First-principles data

[r2SCAN+rVV10] C14H24N2NiO15P4 (C2/c), at 1.5 GPa: total magnetic moment per atom = 0.0 Bohr magnetons per atom
[r2SCAN] Ti4NbCu3 (P4/mmm, No. 123): total magnetic moment per atom = 0.4 Bohr magnetons per atom
[HSEsol] MoS2 (Pa-3), at 2 GPa: total magnetic moment per atom = 0.7 Bohr magnetons per atom
[optB88-vdW] Co3Ir (P3m1, No. 156): total magnetic moment per atom = 1.2 Bohr magnetons per atom
[TASK] Fe2Sn (P-3m1): total magnetic moment per atom = 1.7 Bohr magnetons per atom
[TM] Fe3Sn (P63/mmc, No. 194), +0.5% (10-10) biaxial strain: total magnetic moment per atom = 1.7 Bohr magnetons per atom [experiment: Fe3Sn (P63/mmc): net moment = 1.7 μB/atom (at 2 K, by SQUID magnetometry, on a single crystal)]
[BLYP] MnAl4 (I4/m, No. 87): total magnetic moment per atom = 0.3 Bohr magnetons per atom
[HSE12s] Co3Au3Sn2 (Pm, No. 6), under uniaxial strain of -2% in the [010] direction: total magnetic moment per atom = 0.0 Bohr magnetons per atom
[r2SCAN] VFe5Al2 (R-3m) (remark: doubtful: the cell isn't fully relaxed): total magnetic moment per atom = 1.2 Bohr magnetons per atom
[r2SCAN] CrV2CN2 (Fmmm, No. 69) (remark: doubtful): total magnetic moment per atom = 0.0 Bohr magnetons per atom
[PBEsol+SOC] UCo4B (P6/mmm, No. 191) (remark: doubtful): total magnetic moment per atom = 0.2 Bohr magnetons per atom
[MS1] Co2FePd (P4/nmm): total magnetic moment per atom = 1.7 Bohr magnetons per atom
[v2-sregTM] ScIrCoSi (F-43m): total magnetic moment per atom = 0.3 Bohr magnetons per atom
[PBEsol+SOC] TiAg8 (I4/mmm): total magnetic moment per atom = 0.1 Bohr magnetons per atom
[LDA] Fe7Pt (I4/mmm): total magnetic moment per atom = 2.1 Bohr magnetons per atom
[r2SCAN] OsPd8 (I4/mmm, No. 139) (remark: doubtful: two programs disagree under PBEsol): total magnetic moment per atom = 0.4 Bohr magnetons per atom